DFT results

Within SevenNet-l3i5 (machine-learned potential), Ta4CoSi (I422, tetragonal) is found to have a maximum phonon frequency at Γ (simulation cell) of 376.6 cm⁻¹ and an enthalpy of mixing ΔH_mix from the I4/mcm end members Ta2Si and Ta2Co of -11.30 meV per atom.

Within DFT (LDA), KLaO2 (R-3m) (at 5 GPa) is found to have a mean atomic volume of 16.7 Å³ per atom. In the lab, KLaO2 (R-3m) at ambient pressure shows a volume of 18.49 Å³/atom (diffraction).

Within DFT (r2SCAN), RhPt2Ge2 (P-3m1, trigonal) is found to have a lowest zone-centre optic mode frequency (negative when imaginary) of 46.16 cm⁻¹.

Within DFT (r2SCAN), SrCaSb (I4/mmm) is found to have a cell length a of 4.892 Å, a c lattice constant of 17.34 Å, a density of 3.992 g cm⁻³, an average distance from each atom to its closest neighbor of 3.351 Å, a shortest Ca–neighbor distance in the first coordination shell of 3.335 Å and a longest Ca bond length in the first coordination shell of 3.887 Å.

Within PBE0-1/3, In2GaAlO6 (P-6m2) (at 20 GPa) is found to have a calculated E_g (direct) of 6.163 eV.

Within WC, RbLi2Sb (R-3m, rhombohedral) is found to have a bulk elastic modulus of 17 GPa.

Within r2SCAN+rVV10, GeSbS3 (R3m) is found to have a lowest zone-centre optic mode frequency (negative when imaginary) of 53.71 cm⁻¹.

Within DFT (r2SCAN), PdFeOTe (P4/nmm, tetragonal) (remark: doubtful: it relaxed to a cell whose proportions differ from the given one's by over 8%) is found to have an E_form of -0.69 eV per atom.

Lu3Zr (Pm-3m, cubic) was studied in WC (remark: doubtful), where its mean Fermi velocity ⟨v_F⟩ equals 2.437 10⁵ m/s.

Within hybrid DFT (HSE06), beta1-Cu3Al is found to have a lowest zone-centre optic mode frequency (negative when imaginary) of 153.7 cm⁻¹.

La2Hf2O7 (C2/m, monoclinic) was studied in OFR2 (remark: doubtful: it includes the strain energy of another functional's geometry), where its E_form equals -3.55 eV per atom.

B20 NiSi (P213) (+1.2% uniaxial strain along [111]) was studied in AM05, where its density of states within about 0.2 eV of the Fermi energy equals 0.330 states/eV per atom, its total energy per atom referenced to zero strain equals 1.047 meV per atom and its σ_uniaxial (tensile > 0) equals 2.426 GPa.

CoNiAgIr (Pmm2, orthorhombic) (on the lattice of CoNiAgCu) was studied in DFT (r2SCAN), where its lowest zone-centre optic mode frequency (negative when imaginary) equals 95.48 cm⁻¹.

Ba2Ga2Al2Se7S (Cm) was studied in DFT-PBEsol, where its E_form equals -1.21 eV per atom.

Fe6PbSi (P4/mmm, tetragonal) was studied in SOGGA11, where its E_form equals 0.03 eV per atom.

Within HLE17, MgZrN2 (R-3m, rhombohedral) (-1% biaxial strain in the (0001) plane) is found to have a calculated E_g (direct) of 2.375 eV.

BeSe (P4_2/mnm, tetragonal) was studied in PET-OMAD-S (machine-learned potential), where its bulk elastic modulus equals 74 GPa. When BeSe (zinc blende (B3), F-43m) is measured, the bulk modulus is 92.2 GPa (powder, 300 K).

Ta2Ti3N5 (P-6m2) (on the lattice of Ta2W3N5) was studied in DFT (r2SCAN), where its average distance from each atom to its closest neighbor equals 2.196 Å and its ⟨d⟩ from the Ti site to its 6 NNs equals 2.193 Å.

Within SCAN, CaLaAuIn (F-43m) is found to have a mean atomic volume of 27.0 Å³ per atom.

Within HSE06+D3(BJ), TlSiS3 (P-31m, trigonal) (+1% biaxial strain in the (0001) plane) is found to have a calculated band-gap energy of 0.90 eV.

ZnHg6Te7 (R3m, rhombohedral) was studied in DFT (r2SCAN), where its lowest zone-centre optic mode frequency (negative when imaginary) equals 13.76 cm⁻¹.

Within HSE06+BSE, K4H2O2BrCl (Pm) is found to have an E_b^exc of the direct-exciton ground state of 1.166 eV, an E_opt (first bright exciton) of 4.124 eV and a refractive index at λ = 589 nm from the Bethe–Salpeter equation of 1.709.

Within hybrid DFT (HSE06), ZrGa2-type TiAl2 (-3% biaxial strain in the (100) plane, other dimensions held) is found to have a density of states within about 0.2 eV of the Fermi energy of 0.279 states/eV per atom, a total energy per atom referenced to zero strain of 26.94 meV per atom and a direction-averaged in-plane stress σ_ip (positive for tension) of -9.877 GPa.

Zr3SSe3Te2 (P3m1, trigonal) was studied in DFT (r2SCAN), where its density of states within about 0.2 eV of the Fermi energy equals 0.174 states/eV per atom.

Within DFT (r2SCAN), SnGeSi (P3m1, trigonal) (+2% biaxial strain in the (0001) plane) is found to have a lowest zone-centre optic mode frequency (negative when imaginary) of 48.32 cm⁻¹.

Within hybrid DFT (HSE06), HfRu2Sb (P4/mmm) is found to have a density of states within about 0.2 eV of the Fermi energy of 0.256 states/eV per atom and a mean Fermi velocity ⟨v_F⟩ of 5.710 10⁵ m/s.

Within DFT (r2SCAN), Al4SiGe3P4 (Cm, monoclinic) (-1% biaxial strain in the (001) plane) (remark: doubtful) is found to have an orientationally averaged electronic relative permittivity ε_r,∞ of 9.555 and a n_∞ (orientational average) of 3.091.

Within PET-OMAD-S (machine-learned potential), TaVNi6 (Cmmm) (+2% uniaxial strain along [100]) is found to have a mean atomic volume of 11.5 Å³ per atom.

TaIr (P4/mmm, tetragonal) (+1.5% uniaxial strain along [100]) was studied in DFT-PBEsol, where its mean atomic volume equals 15.7 Å³ per atom. In experiments on unstrained TaIr (Pmma), the volume is 15.47 Å³/atom (diffraction).

InGa4P2As3 (R3m, rhombohedral) was studied in hybrid DFT (HSE06), where its E_form equals -0.44 eV per atom.

Within HSE12, Ti3Mo3AgCu (R3, rhombohedral) is found to have a mean atomic volume of 15.4 Å³ per atom.

Within PBEsol0, InGa3Sb4 (P-43m, cubic) is found to have a calculated E_g (direct) of 1.141 eV. When Ga0.75In0.25Sb (alloy, F-43m) is measured, the band gap is 0.5 eV (polycrystal, 300 K, electrical and optical).